Calculated properties

At the PET-OMat-S (machine-learned potential) level, MnRuAuAl in F4̄3m (remark: doubtful: the cell is unstable against strain in DFT) shows a C11 of 146.9 GPa, a C12 of 173.8 GPa and a C44 of 89.68 GPa.

At the PET-OMat-S (machine-learned potential) level, Al₃GaN₂AsP in Cm shows a highest phonon frequency at q = 0 for the cell used in the calculation of 520.1 cm-1 and an excess enthalpy over a mechanical mixture of Cmm2 Al₃GaN₂As₂ and Cmm2 Al₃GaN₂P₂ of 4.917 meV/atom.

As measured, unstrained Ge (Fd-3m) has a volume of 22.63 Å³/atom (diffraction). According to rSCAN, hexagonal-diamond Ge ((112̄0) in-plane biaxial strain of +1.2%) has a cell volume per atom of 23 Å³ per atom.

At the PBEsol level, LaYCu₂O₄ in P3̄m1 (superlattice with 1/1 periodicity) shows an enthalpy of formation of -2.3 eV per atom.

In the lab, ZnV2O6 (C2) at ambient pressure shows a volume of 11.07 Å³/atom (diffraction). At the r2SCAN+D3(BJ) level, ZnV2O6 in Amm2 (at 4 GPa) shows a cell volume per atom of 14 Å³ per atom.

According to PBEsol, ordered Mg₀.₂Cd₀.₈O in I4̄ (under uniaxial strain of -2.25% in the [001] direction, other dimensions fixed) has a softest optical mode frequency at q = 0 (negative if unstable) of 74.00 cm-1.

According to HSE12, ScZrRuAu in P4mm has a calculated bandgap energy of 0.0 eV.

At the PBEsol level, KCdSbCl6 in P312 shows a bulk modulus B of 15 GPa.

At the rVV10 level, TeO₂F₂ in Pmm2 (lattice parameters set to WO₂F₂ values) shows a calculated bandgap energy of 0.0 eV.

According to HSE06, In₂GaAl₂Sb₅ in R3m has a calculated direct band gap of 0.548 eV.

According to PET-OMat-S (machine-learned potential), LaPdSb in F-43m (remark: without LO-TO splitting) has a maximum zone-center phonon frequency (no LO-TO splitting) of 139 cm-1.

According to PBEsol, CaWF6 in P312 (remark: doubtful: differences from other cells or methods may come from unequal k-meshes, smearings or other settings) has a softest optical mode frequency at q = 0 (negative if unstable) of 78.68 cm-1.

At the rev-vdW-DF2 level, BaZn₂P₂ in P3̄m1 (lattice parameters set to SrZn₂P₂ values) (remark: doubtful) shows a conduction-band effective mass of 0.14 m0.

In experiments on unstrained Nb3Rh (Pm-3n), the volume is 16.73 Å³/atom (diffraction). At the r²SCAN level, Nb3Rh in Pm-3n (-2% biaxial strain in the (111) plane) shows a cell volume per atom of 17 Å³ per atom.

At the SCAN level, BaCaTe2 in R3m shows a cell volume per atom of 38 Å³ per atom.

According to PET-MAD-S 1.6 (machine-learned potential), RbKPdBr4 in Pmmm (at 6 GPa) (remark: without LO-TO splitting) has a maximum zone-center phonon frequency (no LO-TO splitting) of 266 cm-1.

At the TASK level, KNaYScTe₄ in P2/m (remark: doubtful) shows a conduction-band effective mass of 0.81 m0.

According to evGW0@r2SCAN, Na₂In₃Br₅ in C2/m has a calculated bandgap energy of 3.3 eV.

According to HSE06+D3(BJ), Sc₂SiGeSe₆ in R3 (remark: doubtful) has a hole effective mass mh* harmonically averaged over directions of 1.788 m0.

At the HSE06+D3 level, XeCl₂ in I4/mmm shows a calculated density of 2.196 g/cm3, an avg. NN distance rNN of 2.525 Å, a cell parameter a of 5.754 Å and a c of 9.236 Å.

At the PET-OMAD-S (machine-learned potential) level, ordered Sn₀.₆Si₀.₂Ge₀.₂ in R3m shows a C44 of 19.10 GPa, a highest phonon frequency at q = 0 for the cell used in the calculation of 350.9 cm-1, an excess enthalpy over a mechanical mixture of R3m Sn₃Ge₂ and R3m Sn₃Si₂ of 1.792 meV/atom, a VRH Poisson's ratio of 0.301, an empirically predicted hardness HV of 3.400 GPa and a longitudinal wave speed cL in a polycrystal of 3.889 km/s.

According to HSE06, Ge3Si3C2 in Pmm2 (at 1.5 GPa) has a calculated direct band gap of 0.399 eV.

At the PBEsol level, RbLaSeTe in R3m (remark: without LO-TO splitting) shows a maximum zone-center phonon frequency (no LO-TO splitting) of 153 cm-1.

In the lab, Ba2WO5 (Pnma) shows a = 7.383, b = 5.714, c = 11.47 Å (single crystal, single-crystal X-ray diffraction, on the paper's own axes). At the r²SCAN level, Ba₂WO₅ in Pnma (uniaxial strain ε = +3% along [001]) shows a cell parameter a of 7.359 Å, a b of 5.693 Å, a c of 11.88 Å, a calculated density of 7.185 g/cm3, an avg. NN distance rNN of 2.100 Å and a shortest O–X distance (X in the first shell) of 1.837 Å.

At the PBEsol level, La₃Au₃SbP₂H₃ in R3 (remark: without LO-TO splitting) shows a maximum zone-center phonon frequency (no LO-TO splitting) of 1192 cm-1.

At the PBEsol level, BaSr2CaSe4 in Cmmm (-1.5% biaxial strain in the (010) plane) shows a softest optical mode frequency at q = 0 (negative if unstable) of 62.48 cm-1, an average ε∞ of 5.669 and a direction-averaged n(0) of 2.381.

According to PBEsol, KNaBa₂Br₆ in R3 ((0001) in-plane biaxial strain of +1.5%) has a softest optical mode frequency at q = 0 (negative if unstable) of 41.05 cm-1, an average ε∞ of 2.875, a direction-averaged n(0) of 1.696 and a birefringence Δn (ne − no) of -0.016.

Experiment gives CuGaSe2 (I-42d) a formation enthalpy of -316.6 kJ/mol. According to PET-MAD-S 1.6 (machine-learned potential), chalcopyrite CuGaSe₂ has an enthalpy of formation of -0.6 eV per atom.

According to PET-OMAD-S (machine-learned potential), Ca₂HgNP in P4/mmm has a softest optical mode frequency at q = 0 (negative if unstable) of -71.92 cm-1.

According to PET-OMat-S (machine-learned potential), ordered Hf₀.₅Zr₀.₅N in P4/mmm has a bulk modulus B of 247 GPa.

At the r²SCAN level, CrN2 in P-6m2 shows a softest optical mode frequency at q = 0 (negative if unstable) of 633.7 cm-1.

At the PBEsol level, TiRhCu2 in P4/nmm shows an enthalpy of formation of -0.3 eV per atom.